Q: What does SevenNet-l3i5 (machine-learned potential) give for ilmenite MgSnO3?
A: The volume is 11.7 Å³/atom.

In experiments on Fe (Im-3m), the volume is 11.76 Å³/atom (298 K, diffraction).
Task: estimate the DFT (PBEsol) result for bcc Fe.
Answer: volume 10.9 Å³/atom

Q: What does DFT (PBE) give for AuGaAl (F-43m)?
A: The volume is 19.1 Å³/atom.

In the lab, CO2 (Pa-3) shows a volume of 14.82 Å³/atom (150 K, diffraction).
Task: estimate the r2SCAN meta-GGA result for α-cristobalite-like CO2.
Answer: volume 7.5 Å³/atom

Experimentally, AuSn (P63/mmc) has a volume of 22.35 Å³/atom (diffraction).
Task: estimate the PET-OMAD-S (machine-learned potential) result for delta-AuSn (P63/mmc).
Answer: volume 22.5 Å³/atom

Q: What does PET-OMat-S (machine-learned potential) give for ScAl (R-3m)?
A: The volume is 19.3 Å³/atom.

Task: estimate the DFT (PBEsol) result for Co3NiGeSi3 (Amm2).
Answer: volume 11.4 Å³/atom

Task: estimate the rev-vdW-DF2 result for GeSb2Te4 (R3m).
Answer: volume 31.2 Å³/atom

In experiments on MgCr2O4 (Fd-3m), the volume is 10.33 Å³/atom (diffraction).
Q: What does MACE-MPA-0 (machine-learned potential) give for spinel MgCr2O4 (remark: not the ground state)?
A: The volume is 10.9 Å³/atom.

Q: What does SevenNet-l3i5 (machine-learned potential) give for Mg4ZnCd2O7 (Cm)?
A: The volume is 11.0 Å³/atom.

When Ta2O5 (Pmmm) is measured, the volume is 12.73 Å³/atom (diffraction).
Q: What does DFT (PBEsol) give for Ta2O5 (Cmmm)?
A: The volume is 13.8 Å³/atom.

Q: What does DFT (PBE) give for MoReNi4 (C2/m)?
A: The volume is 12.2 Å³/atom.

Q: What does DFT (PBEsol) give for InGaPSb (Pmc2_1)?
A: The volume is 26.7 Å³/atom.

Q: What does DFT (PBE) give for HfTi3O8 (P-4m2)?
A: The volume is 10.4 Å³/atom.

When CsZnBP2O8 (P-1) is measured, the volume is 14.38 Å³/atom (diffraction).
Task: estimate the MACE-MPA-0 (machine-learned potential) result for CsZnBP2O8 (P-1).
Answer: volume 15.3 Å³/atom

Q: What does DFT-LDA give for Hg3ZnSeSTe2 (Cm)?
A: The volume is 28.1 Å³/atom.